DFT results

monoclinic AsGaSe₂Te [Cm, #8], freestanding sheet, 1-layer-thick film / LAK (remark: doubtful) / conduction band minimum below the vacuum level: 5.36 eV
orthorhombic La₄N₂Se₃(100) surface [Pnnm, #58], film thickness 10.8 Å / GGA-PBE / conduction band minimum below the vacuum level: 3.45 eV
trigonal In₂AlAs₂Sb(11-20) surface [P3m1, #156], film thickness 8.6 Å / GGA-PBEsol / conduction band minimum below the vacuum level: 3.98 eV
Al2BP3 [I-4m2], (100) surface, 7.2 Å film / GGA-PBEsol / conduction band minimum below the vacuum level: 4.94 eV
orthorhombic calcium orthostannate(010) surface [Pbam, #55], film thickness 9.7 Å / GGA-PBEsol / conduction band minimum below the vacuum level: 2.42 eV
CaMgSi [Pnma], (001) surface, 12.4 Å film / DFT-LDA / conduction band minimum below the vacuum level: 2.71 eV
trigonal CdZnS₂(11-20) surface [P3m1, #156], film thickness 7.9 Å / GGA-PBEsol / conduction band minimum below the vacuum level: 3.99 eV
monoclinic lithium zirconate(010) surface [C2/c, #15], film thickness 13.6 Å / HSE06@PBE / conduction band minimum below the vacuum level: 1.81 eV
trigonal MgCd₂O₃(11-20) surface [P3m1, #156], film thickness 3.5 Å / r²SCAN / conduction band minimum below the vacuum level: 3.57 eV
rhombohedral Cd₃Hg₂S₄Se(11-20) surface [R3m, #160], film thickness 4.2 Å / PBEsol+D3 / conduction band minimum below the vacuum level: 3.76 eV
3R-MoS2 [R3m], sheet, 2 layers / HSE06@PBE (remark: doubtful) / conduction band minimum below the vacuum level: 3.77 eV [observed: MoS2 (P63/mmc): electron affinity = 4 eV]
GaS [P63mc], sheet, 2 layers / PBE+D3(BJ) / conduction band minimum below the vacuum level: 3.87 eV
cubic tin disulfide(001) surface [Fd-3m, #227], film thickness 10.4 Å / HSE06@PBE / conduction band minimum below the vacuum level: 4.80 eV [observed: SnS2 (2H polytype, hexagonal layered, P-3m1): electron affinity = 4.16 eV (single crystal, (001) face, 300 K, IPES and XPS secondary electron cut-off)]
SnSSe [P3m1], sheet, 2 layers / PBE+D3(BJ) / conduction band minimum below the vacuum level: 5.45 eV
SnGeHf₂O₆, substitutional zirconium impurity at the hafnium site (Zr_Hf) in a sheet, 1-in-6 replacement / PBE0@PBE (remark: doubtful) / conduction band minimum below the vacuum level: 1.97 eV
monoclinic BiSb₃Te₆ [Pm, #6], freestanding sheet, 1-layer-thick film / LAK / conduction band minimum below the vacuum level: 3.98 eV
CdBiS2Cl [Pnma], (001) surface, 6.3 Å film / GGA-PBEsol / conduction band minimum below the vacuum level: 4.38 eV
rhombohedral B₂NP(11-20) surface [R3m, #160], film thickness 7.3 Å / optB88-vdW / conduction band minimum below the vacuum level: 4.84 eV
monoclinic In₂TeSe [Cm, #8], freestanding sheet, 2-layer slab / DFT-LDA / conduction band minimum below the vacuum level: 4.48 eV
monoclinic strontium sulfite(010) surface [P2₁/m, #11], film thickness 15.7 Å / r²SCAN / conduction band minimum below the vacuum level: 1.47 eV
orthorhombic SrSnS₃(010) surface [Pnma, #62], film thickness 7.7 Å / GGA-PBE / conduction band minimum below the vacuum level: 4.36 eV
rhombohedral Y₂ScInN₄(11-20) surface [R-3m, #166], film thickness 8.4 Å / GGA-PBE / conduction band minimum below the vacuum level: 2.74 eV
tetragonal BaFe₂PAs(100) surface [I4mm, #107], film thickness 3.9 Å / RPBE (remark: doubtful) / conduction band minimum below the vacuum level: 3.88 eV
α-GeSe [Pnma], sheet, 3 layers / rev-vdW-DF2 / conduction band minimum below the vacuum level: 3.85 eV [observed: GeSe (Pnma): electron affinity = 4.27 eV (ionisation energy less the band gap)]
diamond cubic Si [Fd-3m], (111) surface, 12.6 Å film, hydrogen-capped / GGA-PBEsol / conduction band minimum below the vacuum level: 3.88 eV
monoclinic CaCd₂C₃N₆(010) surface [C2/m, #12], film thickness 10.7 Å / PBE0@PBE / conduction band minimum below the vacuum level: 2.04 eV
rhombohedral InGaS₃(11-20) surface [R3c, #161], film thickness 9.5 Å / PBE0@PBE / conduction band minimum below the vacuum level: 4.87 eV
monoclinic BiSb₃Se₃Te₃ [Cm, #8], freestanding sheet, 2-layer slab / HSE (remark: doubtful) / conduction band minimum below the vacuum level: 4.91 eV
tetragonal GeSiO₄(110) surface [I4₁md, #109], film thickness 4.3 Å / r²SCAN / conduction band minimum below the vacuum level: 5.41 eV
Bi2Te3 [R-3m], sheet, 3 layers / vdW-DF-C09 / conduction band minimum below the vacuum level: 4.45 eV [observed: Bi2Te3 (R-3m): electron affinity = 5.2 eV]
monoclinic lithium metaborate(010) surface, film thickness 8.7 Å / r²SCAN / conduction band minimum below the vacuum level: 0.74 eV
rhombohedral GeSb₂Se₄ [R3m, #160], freestanding sheet, 1-layer-thick film / HSE (remark: doubtful) / conduction band minimum below the vacuum level: 4.69 eV